We ran rev-vdW-DF2 on BiAgNCl (R3m) (external pressure of 1.5 GPa) and found that its ΔV/V is -2.092 %.
When CsRbFeO2 (P212121) is calculated with r²SCAN, the magnetization M is 0.0 μB/atom.
We ran GGA-PBEsol on a sheet of FeCa₂O₃Cl (biaxial strain ε_∥ = +2%) and found that its magnetization M is 0.6 μB/atom.
When Nb₄LiNa₃O₁₂ (C2) (biaxially strained by -1.5% in the (001) plane) is calculated with GGA-PBEsol, the m_h* (harmonic average over directions) is 3.506 m₀, the energy difference ΔE with respect to the unstrained lattice is 4.697 meV/atom and the mean in-plane stress σ_∥ (positive = tensile) is -3.811 GPa.
Experimentally, unstrained Pd3Gd (Pm-3m) has a volume of 16.98 Å³/atom (diffraction). When Pd₃Gd (Pm3̄m) (biaxially strained by +1.6% in the (110) plane) is calculated with GGA-PBEsol, the volume per atom is 17 Å³/atom.
As measured, Mo2S3Se (alloy, P63/mmc) has an optical gap of 1.79 eV (1 layer, photoluminescence). We ran HSE06@PBE on Mo₂S₃Se (P3̄m1) (P3̄m1 chemical order, 20% hetero-pairs) and found that its computed bandgap energy is 0.9 eV.
When PdTiGe (P6̄2m) (biaxially strained by -0.5% in the (0001) plane) is calculated with GGA-PBE, the strain along the (0001) plane normal is 0.660 %.
When antifluorite Na₂Se (+1% [001] uniaxial strain) is calculated with HSE06@PBE, the computed bandgap energy is 2.8 eV.